crystal	space group	system	functional	remark	result	lab value
ordered GeAs0.5P0.5	#39	2 + 2 superlattice	r2SCAN	-	density of states N(E) averaged over approximately E_F ± 0.4 eV 0.230 states/eV per atom	-
GaHfNiPd	#216	-	r2SCAN	-	V/N 15 Å³ per atom	-
GaHf4Sn	#124	1 + 1 superlattice	r2SCAN	doubtful: two programs disagree under PBEsol	crystal density 12.02 g/cm³	-
Ti3SnN	Cmcm	-	PBEsol	-	density of states N(E) averaged over approximately E_F ± 0.4 eV 0.618 states/eV per atom; Hill shear modulus 71.97 GPa; E_Hill 186.2 GPa; Γ-point frequency of the computational cell's topmost phonon branch 621.7 cm-1; VRH Poisson's ratio 0.294; isotropic aggregate V_P 6.264 km/s	-
LaIrPdSb2	P4/nmm	-	LAK	doubtful: it includes the strain energy of another functional's geometry	E_form -0.9 eV per atom	-
AgAuLi4Sb2	#115	1 + 1 superlattice	PET-MAD-S 1.6 (machine-learned potential)	-	bulk modulus B_0 52 GPa	-
AgAuTi2	#10	2 + 2 superlattice	PBEsol	-	V/N 16 Å³ per atom	-
CoFeMgNb	#129	1 + 1 superlattice	MACE-MPA-0 (machine-learned potential)	-	E_form 0.0 eV per atom	-
GeMo2SiTi2	#99	-	HSE06	-	density of states N(E) averaged over approximately E_F ± 0.4 eV 0.555 states/eV per atom	-
AgBPt	#164	4 + 4 superlattice	HSE06	doubtful: it includes the strain energy of another functional's geometry	E_form 0.3 eV per atom	-
Ca3OSi	#221	-	SevenNet-0+D3(BJ) (machine-learned potential)	-	V/N 20 Å³ per atom	Ca3OSi (Pnma): volume 20.98 Å³/atom (diffraction)
chromium monophosphide (CrP)	#194	-	HSE06	-	density of states N(E) averaged over approximately E_F ± 0.4 eV 0.303 states/eV per atom	-
HSe2V	-	free-standing 2D crystal, two layers, parallel, Se over V	LDA	-	E_vac − E_VBM 5.6 eV	-
Au10CrTi	#51	2 + 2 superlattice	PET-OMat-S (machine-learned potential)	-	bulk modulus B_0 125 GPa	-
Nb2NiRu	#123	1 + 1 superlattice	SG4	-	density of states N(E) averaged over approximately E_F ± 0.4 eV 0.933 states/eV per atom	-
Ta2Si	I4/mcm	-	PET-MAD-S 1.6 (machine-learned potential)	-	V/N 16 Å³ per atom	-
NiPt2Zr3	#11	-	r2SCAN	-	density of states N(E) averaged over approximately E_F ± 0.4 eV 0.687 states/eV per atom	-
CaIMgSb	-	free-standing 2D crystal, two layers, turned 180°, I over I	PET-OMat-S+D3(BJ) (machine-learned potential)	-	interlayer binding energy E_b of the two sheets 0.129 J m-2	-
SnPtSSe3	Cm	-	r2SCAN+D3(BJ)	-	average distance from Sn to its 6 nearest neighbors 2.656 Å	-
N2TaTiVZr	#25	1 + 1 superlattice	r2SCAN	-	average distance from Zr to its 5 nearest neighbors 2.253 Å	-
BiLaLiNaSe4	#6	2 + 2 superlattice	CAM-B3LYP	-	computed bandgap 4.5 eV	-
LiLuPdSi	#216	-	r2SCAN	-	E_form -0.7 eV per atom	-
CdHgMg4S2SeTe3	#8	1 + 1 superlattice	optB88-vdW	-	effective mass of electrons 0.12 m_e	-
ErKO2	#166	-	LDA	doubtful	density of states N(E) averaged over approximately E_F ± 0.4 eV 2.004 states/eV per atom	-